Formula, Symmetry, Case, observed, Theory, Remark, Result
ScBiTe3 (scandium bismuth telluride), -, "neutral Sc-on-Bi antisite defect in a sheet, simulation box of 35 atoms", -, r²SCAN, -, calculated max. energy gap near E_F 1.624 eV; calculated ε(lowest unoccupied) − ε(highest occupied) 1.624 eV
YHBr2, "R3m, rhombohedral", "neutral interstitial H, simulation box of 28 atoms", -, HSE06+D3(BJ), "doubtful: a hybrid seldom loses a moment, so this one has probably kept a false state from its start", calculated max. energy gap near E_F 4.676 eV; calculated ε(lowest unoccupied) − ε(highest occupied) 0.000 eV; M_tot per cell 0.000 μ_B; maximum spin magnetic moment on a single atom 0.000 μ_B
LaSb5O12, R-3m, "Bi substituting for Sb (6-fold site), 1 in 10", -, HSE, -, calculated max. energy gap near E_F 3.384 eV; calculated ε(lowest unoccupied) − ε(highest occupied) 3.384 eV
Bi2O2Se, I4/mmm, "Re substituting for Bi, 1 in 18", -, DFT-LDA, -, calculated max. energy gap near E_F 0.258 eV; calculated ε(lowest unoccupied) − ε(highest occupied) 0.000 eV
Al2O3, Pbcn, "In substituting for Al, 1 in 16", undoped Al2O3 (phase not stated): band gap = 8.8 eV, SG4, doubtful: the cell isn't fully relaxed, calculated max. energy gap near E_F 4.696 eV; calculated ε(lowest unoccupied) − ε(highest occupied) 4.696 eV
beta-Ga2Se3, -, "Ni incorporated on the Ga sublattice (site 2 of 2), on 1 of 12 sublattice sites", "undoped Ga2Se3 (β, Cc): band gap = 1.98 eV (300 K, indirect, optical absorption)", HSE, doubtful, calculated max. energy gap near E_F 0.884 eV
InBiS (indium bismuth sulfide), -, 2D sheet, -, HSE, -, calculated max. energy gap near E_F 1.937 eV; calculated ε(lowest unoccupied) − ε(highest occupied) 1.937 eV
Ni2SeS3, -, "neutral Ni vacancy (next to 6 S) in a sheet, 36-atom cell", -, GGA-PBEsol, -, calculated max. energy gap near E_F 0.252 eV; calculated ε(lowest unoccupied) − ε(highest occupied) 0.252 eV
Be2Zn3Se5 (beryllium zinc selenide), "R3m, rhombohedral", -, -, HSE, -, calculated max. energy gap near E_F 2.963 eV; calculated ε(lowest unoccupied) − ε(highest occupied) 2.963 eV
CsAlTe2, C2/c, -, -, HSE, -, calculated max. energy gap near E_F 2.824 eV; calculated ε(lowest unoccupied) − ε(highest occupied) 2.824 eV
GaNbO4 (gallium niobium oxide), "I4_1md, tetragonal", "neutral Ga monovacancy, simulation box of 36 atoms", -, optPBE-vdW, doubtful, calculated max. energy gap near E_F 2.102 eV
Ga4Al2P3As3, "P-4m2, tetragonal", -, -, GGA-PBEsol, -, calculated max. energy gap near E_F 1.122 eV; calculated ε(lowest unoccupied) − ε(highest occupied) 1.122 eV
In3GaP3As, "Amm2, orthorhombic", "Hg incorporated on the Ga sublattice, on 1 of 4 sublattice sites", -, GGA-PBEsol, -, calculated max. energy gap near E_F 0.234 eV; calculated ε(lowest unoccupied) − ε(highest occupied) 0.000 eV
SrNb2V2O11 (strontium niobium vanadium oxide), "Cm, monoclinic", "Hf incorporated on the vanadium sublattice (site 1 of 2), on 1 of 4 sublattice sites", "undoped SrNb2V2O11 (Cm): band gap = 2.01 eV (powder, UV-vis diffuse reflectance)", DD-PBE0, -, calculated max. energy gap near E_F 2.998 eV; calculated ε(lowest unoccupied) − ε(highest occupied) 2.998 eV; M_tot per cell 1 μ_B; maximum spin magnetic moment on a single atom 0.813 μ_B
In2PbMnCl6 (indium lead manganese chloride), "R-3, rhombohedral", -, -, revPBE0, -, calculated max. energy gap near E_F 4.258 eV; calculated ε(lowest unoccupied) − ε(highest occupied) 4.258 eV; maximum spin magnetic moment on a single atom 4.570 μ_B
Cd4Zn3S7 (cadmium zinc sulfide), "Imm2, orthorhombic", "As incorporated on the S sublattice (site 4 of 7), on 1 of 14 sublattice sites", -, HSE, -, calculated max. energy gap near E_F 1.543 eV; calculated ε(lowest unoccupied) − ε(highest occupied) 0.000 eV
24R-SiC, "R3m, rhombohedral", -, "band gap = 2.73 eV (24-layer polytype, the lowest indirect exciton gap, at an unstated temperature)", DFT-LDA, -, calculated max. energy gap near E_F 1.670 eV; calculated ε(lowest unoccupied) − ε(highest occupied) 1.670 eV
wurtzite-derived BeSiN2, -, "S incorporated on the N sublattice (site 2 of 2), on 1 of 32 sublattice sites", -, r²SCAN0, -, calculated max. energy gap near E_F 3.801 eV; calculated ε(lowest unoccupied) − ε(highest occupied) 3.297 eV; M_tot per cell 1 μ_B; maximum spin magnetic moment on a single atom 0.152 μ_B
Y2MnSe4 (yttrium manganese selenide), "Fd-3m, cubic", "neutral Cu in an interstitial position, simulation box of 28 atoms", -, HSE, "doubtful: the moment doesn't fit the electron count, so bands are partly filled on this k-mesh", calculated max. energy gap near E_F 1.561 eV; calculated ε(lowest unoccupied) − ε(highest occupied) 0.000 eV; M_tot per cell 19.5 μ_B; maximum spin magnetic moment on a single atom 4.505 μ_B
BiO2, P-1, "Cr substituting for Bi (6-fold site), 1 in 12", "undoped BiO2 (monoclinic, C2/c): optical gap = 2.0 eV (powder, UV-Vis diffuse reflectance)", HSE, -, calculated max. energy gap near E_F 2.067 eV; calculated ε(lowest unoccupied) − ε(highest occupied) 2.067 eV; M_tot per cell 1 μ_B; maximum spin magnetic moment on a single atom 1.141 μ_B
RbSbS2, P-1, "As substituting for S (site 4 of 4), 1 in 16", -, DSH, -, calculated max. energy gap near E_F 1.831 eV; calculated ε(lowest unoccupied) − ε(highest occupied) 1.831 eV; M_tot per cell 1 μ_B
Mg2Zn2Se3Te, "Cm, monoclinic", "S incorporated on the Se sublattice (next to 1 Mg and 3 Zn), on 1 of 12 sublattice sites", -, EV93, -, calculated max. energy gap near E_F 2.099 eV; calculated ε(lowest unoccupied) − ε(highest occupied) 2.099 eV
Al6N2P3As, Cm, -, -, RS-DDH, -, calculated max. energy gap near E_F 1.414 eV; calculated ε(lowest unoccupied) − ε(highest occupied) 1.414 eV
α-HgS, -, "C incorporated on the S sublattice, on 1 of 12 sublattice sites", "undoped HgS (red HgS, P3121): band gap = 2.1 eV", HSE06+D3(BJ), doubtful, calculated max. energy gap near E_F 0.925 eV